| compound | symmetry | case | theory | remark | result | observed |
|---|---|---|---|---|---|---|
| Zr₂MoCu (110) surface | P4/mmm | 4.7 Å thick film | r2SCAN meta-GGA | - | average nearest-neighbor distance ⟨dNN⟩ 2.658 angstrom; film thickness t from the outermost nuclear positions 2.354 angstrom; minimum atomic pair distance r_min 2.649 angstrom | - |
| Pd2CoCuIn8 | I4/mmm | - | r2SCAN meta-GGA | - | volume 20.9 A^3/atom | - |
| Ge₄S₂SeTe | R3m | - | HSEsol | - | electron effective mass 0.26 m0 | - |
| Nb2VC2 | C2/m | (001) surface, 11.0 Å film | optB88-vdW | - | work function 3.33 eV | - |
| TaMo15 | Pm-3m | Nb substituting for Mo (site 2 of 4), 1 in 30 | SOGGA | doubtful: it includes the strain energy of another functional's geometry | substitution energy -0.40 eV | - |
| HfRhNi₂ | P4/mmm | Ir substituting for Rh, substituted fraction x = 1/8 | N12 | - | DOS near EF (about ±0.4 eV) 0.904 states/eV per atom; total magnetization of the cell 0.051 μB; maximum local spin moment 0.003 μB | - |
| Sc2AsSb | P4/mmm | - | r2SCAN meta-GGA | - | unit-cell parameter a 4.023 angstrom; length of lattice vector c 5.696 angstrom; crystal density 5.162 g/cm3; average nearest-neighbor distance ⟨dNN⟩ 2.845 angstrom; average nearest-neighbor distance around As (CN = 6) 2.846 angstrom | - |
| Fe₂AlSi (110) surface | P4/mmm | 11.8 Å thick film | DFT-LDA | - | net magnetic moment μ 0.28 Bohr magnetons per atom | - |
| Ti5Ru | P4/mmm | (110) surface, 6.4 Å film | GGA-PBEsol | - | DOS near EF (about ±0.2 eV) 1.407 states/eV per atom | - |
| Fe3Sn | Pm-3m | (111) surface, 8.6 Å film | TM | - | work function 4.52 eV | - |
| CaWO₄ | P2/c | Ag substituting for Ca, substituted fraction x = 1/4 | r2SCAN meta-GGA | - | unit-cell parameter a 5.139 angstrom; unit cell dimension b 5.884 angstrom; length of lattice vector c 5.100 angstrom; average bond length at the dopant site (6 nearest neighbors) 2.305 angstrom; volume change per atom 0.852 % | - |
| SrCuMnTe₃ (010) surface | P2₁/m | 8.3 Å thick film | HISS | - | DOS near EF (about ±0.2 eV) 0.207 states/eV per atom; spin polarisation in the vicinity of the Fermi level 98.75 %; maximum local spin moment 4.510 μB | - |
| ilmenite-type LiNbO₃ | R-3 | Fe substituting for Li, substituted fraction x = 1/8 | HSE06 hybrid DFT | doubtful: it includes the strain energy of another functional's geometry | substitution energy 3.11 eV | - |
| Pt₃Se₄Te₂ | Cm | - | rVV10 | - | theoretical band gap 0.00 eV | - |
| ScZrPSe (11-20) surface | R3m | 3.7 Å thick film | r2SCAN meta-GGA | - | specific surface energy 1.20 J m⁻² | - |
| PbGeO4 | Pnc2 | - | r2SCAN meta-GGA | - | volume 11.4 A^3/atom | - |
| LaCo₂Zn₅ | Immm | neutral Zn interstitial, 32-atom cell, chemical potentials of the pure elements | DFT-LDA | doubtful: it includes the strain energy of another functional's geometry | energy of formation 0.74 eV | - |
| MgZn2S3 | Imm2 | (010) surface, 11.6 Å film | HSE06 hybrid DFT | - | average nearest-neighbor distance ⟨dNN⟩ 2.323 angstrom; film thickness t from the outermost nuclear positions 10.03 angstrom; minimum atomic pair distance r_min 2.269 angstrom | - |
| CdCo₂F₆ | P-31m | - | GGA-PBEsol | - | formation energy -1.79 eV atom⁻¹ | - |
| CoPtPdNi (100) surface | I-4m2 | 7.5 Å thick film | vdW-DF-cx | - | work function 5.03 eV | - |
| Ba₃Pd₂Ga₂ (100) surface | Immm | 10.9 Å thick film | GGA-PBEsol | - | specific surface energy 0.68 J m⁻² | - |
| YScCS (11-20) surface | R3m | 3.6 Å thick film | EV93 | - | theoretical minimum direct energy gap 1.263 eV | - |
| Ta₂NbMoB₄ | Amm2 | - | MN15-L | - | DOS near EF (about ±0.4 eV) 0.303 states/eV per atom | - |
| MoGeSi (100) surface | P4/nmm | 13.6 Å thick film | r2SCAN meta-GGA | - | average nearest-neighbor distance ⟨dNN⟩ 2.521 angstrom; film thickness t from the outermost nuclear positions 12.08 angstrom; minimum atomic pair distance r_min 2.413 angstrom | - |
| Mg14InSn | P4/mmm | neutral Mg vacancy (site 3 of 5), 32-atom cell, from the pure elements | mBEEF | doubtful: it includes the strain energy of another functional's geometry | energy of formation 0.66 eV | - |
| PtAl₄Si (10-10) surface | R-3m | 4.9 Å thick film | GGA-PBEsol | - | work function 4.37 eV | - |
| haradaite (SrVSi₂O₇) | - | S substituting for O (site 4 of 4), substituted fraction x = 1/28 | GGA-PBEsol | - | substitution energy 3.83 eV | - |
| BiSeI | P21/m | sheet, 3 layers | HSE06+D3 | - | average nearest-neighbor distance ⟨dNN⟩ 2.932 angstrom; vertical height h between the lowest and highest atoms 17.74 angstrom; average spacing between adjacent layers 6.933 angstrom | - |
| WO2 | Pbcn | - | r2SCAN meta-GGA | - | volume 11.0 A^3/atom | WO2 (P21/c): volume = 11.09 Å³/atom (diffraction) |
| TiSnS₃Se | Pm | isolated sheet, 1-layer | rev-vdW-DF2 | - | cleavage energy Ecl 0.34 J m⁻² | - |
| SrPd4Al8 | C2/m | neutral Al vacancy (10-fold site), 26-atom cell, from the pure elements | r2SCAN meta-GGA | - | energy of formation 1.87 eV | - |
| WSSe | Pnma | isolated sheet, 1-layer | rev-vdW-DF2 | - | electron effective mass 0.31 m0 | - |